First-principles data

When molybdenum dinitride (space group P63/mmc, no. 194) (uniaxial strain ∥ [11-20]: +1.2%) is calculated with DFT-PBEsol (remark: without LO-TO splitting), the highest phonon wavenumber at q = 0 (without LO–TO splitting) is 1134 cm-1.
When VRuRhZn (space group F-43m) is calculated with DFT-HSE06 (remark: without LO-TO splitting), the highest phonon wavenumber at q = 0 (without LO–TO splitting) is 246 cm-1.
We ran optB88-vdW on gray antimony (Sb) (strained +3.38% in shear between [1-100] and [0001]) (remark: without LO-TO splitting) and found that its highest phonon wavenumber at q = 0 (without LO–TO splitting) is 148 cm-1. Measurements on Sb (R-3m) find a highest zone-centre phonon of 150 cm⁻¹ (at room temperature, by Raman spectroscopy, on crystalline antimony of 99.999% purity).
When Cu3Au-type Pd3Sn (ε_biax = +1.5% in the (111) plane, all other strains zero) is calculated with DFT-PBEsol (remark: without LO-TO splitting), the highest phonon wavenumber at q = 0 (without LO–TO splitting) is 193 cm-1.
When ottemannite (tin sesquisulfide) is calculated with DFT-HSE06 (remark: without LO-TO splitting), the highest phonon wavenumber at q = 0 (without LO–TO splitting) is 325 cm-1.
When SrAg2SiTe4 (space group I222, no. 23) is calculated with DFT-PBEsol (remark: without LO-TO splitting), the highest phonon wavenumber at q = 0 (without LO–TO splitting) is 345 cm-1.
When SnPb3STeSe2 (space group Pmm2, no. 25) is calculated with optB88-vdW (remark: without LO-TO splitting), the highest phonon wavenumber at q = 0 (without LO–TO splitting) is 168 cm-1.
We ran DFT-r2SCAN on La4Sc (space group R-3m, no. 166) (under 2 GPa) (remark: without LO-TO splitting) and found that its highest phonon wavenumber at q = 0 (without LO–TO splitting) is 153 cm-1.
When Ga2PBi (space group P-4m2, no. 115) is calculated with DFT-PBEsol (remark: without LO-TO splitting), the highest phonon wavenumber at q = 0 (without LO–TO splitting) is 303 cm-1.
We ran DFT-HSE06 on α′-Ag3In (uniaxial strain ∥ [111]: -1%) (remark: doubtful: the k-mesh, or the interpolation on it, may be too coarse; without LO-TO splitting) and found that its highest phonon wavenumber at q = 0 (without LO–TO splitting) is 147 cm-1.
When MoNb4N5 (space group P-6m2) is calculated with DFT-PBEsol (remark: without LO-TO splitting), the highest phonon wavenumber at q = 0 (without LO–TO splitting) is 613 cm-1.
When ordered Hg0.75Zn0.25S0.25Te0.75 (space group R3m, no. 160) is calculated with PET-OMAD-S (machine-learned potential) (remark: without LO-TO splitting), the highest phonon wavenumber at q = 0 (without LO–TO splitting) is 270 cm-1.
We ran HISS on LaPd2Ga (space group R-3m, no. 166) (remark: without LO-TO splitting) and found that its highest phonon wavenumber at q = 0 (without LO–TO splitting) is 185 cm-1.
When CsSbI6 (space group R-3m, no. 166) is calculated with PET-OMat-S (machine-learned potential) (remark: without LO-TO splitting), the highest phonon wavenumber at q = 0 (without LO–TO splitting) is 123 cm-1.
We ran DFT-r2SCAN on CaAuLi (space group Imm2, no. 44) (under 6 GPa) (remark: without LO-TO splitting) and found that its highest phonon wavenumber at q = 0 (without LO–TO splitting) is 416 cm-1.
When Cs3TeO4F (space group P-43m, no. 215) is calculated with DFT-PBEsol (remark: without LO-TO splitting), the highest phonon wavenumber at q = 0 (without LO–TO splitting) is 769 cm-1.
We ran DFT-HSE06 on Ti3RePd2 (space group P4/mmm, no. 123) (remark: without LO-TO splitting) and found that its highest phonon wavenumber at q = 0 (without LO–TO splitting) is 314 cm-1.
We ran rVV10 on ZnPb3O4 (space group Pmm2) (remark: without LO-TO splitting) and found that its highest phonon wavenumber at q = 0 (without LO–TO splitting) is 466 cm-1.
When MgZn2S3 (space group P3m1) is calculated with PET-OMAD-S (machine-learned potential) (remark: without LO-TO splitting), the highest phonon wavenumber at q = 0 (without LO–TO splitting) is 377 cm-1.
When InAl4N2P3 (space group R3m, no. 160) (+1% (10-10) biaxial strain) is calculated with DFT-PBEsol (remark: without LO-TO splitting), the highest phonon wavenumber at q = 0 (without LO–TO splitting) is 686 cm-1.
When KF (space group P63/mmc) is calculated with DFT-PBEsol (remark: without LO-TO splitting), the highest phonon wavenumber at q = 0 (without LO–TO splitting) is 210 cm-1. In experiments on KF (Fm-3m), the highest zone-centre phonon is 185.8 cm⁻¹.
We ran MACE-MPA-0 (machine-learned potential) on CaLa2SnO6 (space group R3) (remark: without LO-TO splitting) and found that its highest phonon wavenumber at q = 0 (without LO–TO splitting) is 566 cm-1.
When TaVIr6Al4 (space group I4/mmm) (+2.4% uniaxial strain along [001]) is calculated with DFT-r2SCAN (remark: without LO-TO splitting), the highest phonon wavenumber at q = 0 (without LO–TO splitting) is 389 cm-1.
We ran DFT-HSE06 on NbIrCo2 (space group P4/mmm, no. 123) (-0.8% (110) biaxial strain) (remark: without LO-TO splitting) and found that its highest phonon wavenumber at q = 0 (without LO–TO splitting) is 271 cm-1.